Simulation summary

gold (Au), (110) surface plane, 22.9 Å thick film
functional: r2SCAN meta-GGA
surface energy: 1.13 J m-2
experimental value: Au (fcc, Fm-3m): mean surface energy = 1.4 J/m² (solid surface tension)

MoTa<sub>2</sub>VO<sub>8</sub> [#8]
functional: DFT (PBE)
cell volume per atom: 13.2 A^3/atom

MoSTe [P63mc], sheet, 3 layers
functional: r²SCAN+D3(BJ)
E<sub>vac</sub> − E<sub>F</sub>: 3.32 eV

LaCuOSe [P4/nmm], (100) surface, 8.0 Å film
functional: DFT (PBEsol)
computed VBM–CBM gap: 1.40 eV
experimental value: bulk LaCuOSe (P4/nmm): band gap = 2.8 eV (powder, diffuse reflectance absorption edge)

LiBaBi [P-6m2], (11-20) surface, 12.1 Å film
functional: DFT (PBE)
CBM depth below vacuum: 2.85 eV

Os<sub>2</sub>P<sub>2</sub>NCl [#7]
functional: HSE06 hybrid DFT
computed minimum direct band gap: 1.237 eV

BaSrScNbO6 [P4/nmm]
functional: DFT (PBE)
remark: doubtful: the cell and its end members may not have kept one structure
excess enthalpy over a mechanical mixture of P4/mmm Ba<sub>2</sub>ScNbO<sub>6</sub> and P4/mmm Sr<sub>2</sub>ScNbO<sub>6</sub>: 3.368 meV per atom

Ge<sub>3</sub>Si<sub>5</sub>C<sub>5</sub>Sn<sub>3</sub> [#6]
functional: MACE-MPA-0 (machine-learned potential)
Voigt–Reuss–Hill shear modulus: 39.37 GPa
E<sub>Hill</sub>: 105.0 GPa
Hill-averaged Poisson ratio: 0.333
Vickers hardness H<sub>V</sub> from an empirical formula: 5.945 GPa

NiSnAs2 [R3m], (11-20) surface, 6.0 Å film
functional: DFT-LDA
remark: doubtful: the gap is so narrow that the bands may be crossed or inverted
computed minimum direct band gap: 0.236 eV

ordered Al<sub>0.5</sub>Ga<sub>0.5</sub>As [#8]
functional: DFT (PBEsol)
remark: doubtful
cell volume per atom: 23.0 A^3/atom

CdZn<sub>2</sub>Te<sub>3</sub> [#119], (100) surface plane, 6.6 Å thick film
functional: DFT (PBEsol)
ionization energy: 5.17 eV

ordered Hf<sub>0.5</sub>Zr<sub>0.5</sub>H<sub>2</sub> [#12], (010) surface plane, 5.3 Å thick film
functional: DFT-LDA
remark: doubtful: it includes the strain energy of another functional's geometry
surface energy: 2.09 J m-2

niobium diselenide (NbSe<sub>2</sub>) [#194], neutral Se monovacancy, 24 atoms per supercell
functional: optB86b-vdW
remark: doubtful
average DOS within approximately ±0.4 eV of the Fermi level: 0.582 states/eV per atom

yttrium niobate (YNbO<sub>4</sub>) [#13], (001) surface plane, 13.1 Å thick film
functional: DFT (PBEsol)
CBM depth below vacuum: 3.87 eV

L10 CoPt, (110) surface plane, 7.5 Å thick film
functional: CHGNet 0.3.0 (machine-learned potential)
surface energy: 1.28 J m-2

In<sub>2</sub>AlN<sub>3</sub> [#36]
functional: MACE-MPA-0 (machine-learned potential)
Debye temperature Θ<sub>D</sub> from the average sound velocity: 454.5 K

InGa<sub>5</sub>Te<sub>6</sub> [#8], two-dimensional crystal, 1-layer
functional: r²SCAN+D3(BJ)
ΔH<sub>f</sub>: -0.35 eV atom⁻¹

hexagonal GeSb4Te7 [P-3m1], Bi substituting for Sb (site 2 of 2), 1 in 16
functional: rVV10
energy of substitution: -0.24 eV

ordered Sn<sub>0.5</sub>Ge<sub>0.5</sub> [#166], (0001) surface plane, H-terminated 21.2 Å slab
functional: PBE+D3(BJ)
E<sub>vac</sub> − E<sub>F</sub>: 4.49 eV

ordered Cd<sub>0.5</sub>Zn<sub>0.5</sub>In<sub>2</sub>O<sub>4</sub> [#216], neutral interstitial Li, relative to the pure elements, supercell of 28 atoms
functional: rSCAN
remark: doubtful: it includes the strain energy of another functional's geometry
defect formation energy: -0.18 eV

orthorhombic perovskite cesium lead tribromide, (010) surface plane, 9.3 Å thick film
functional: PW91
remark: doubtful: it includes the strain energy of another functional's geometry
surface energy: 0.13 J m-2

ScZrGa<sub>2</sub>Ge<sub>2</sub> [#38], neutral Ga monovacancy (site 1 of 2), 36 atoms per supercell
functional: r2SCAN meta-GGA
average DOS within approximately ±0.4 eV of the Fermi level: 0.404 states/eV per atom

TiIrSi<sub>2</sub> [#31], (100) surface plane, 7.8 Å thick film
functional: DFT (PBEsol)
E<sub>vac</sub> − E<sub>F</sub>: 4.76 eV

β-HGaO<sub>2</sub>, Mg substitutional on Ga, sublattice concentration 1/8
functional: DFT (PBEsol)
energy of substitution: 0.52 eV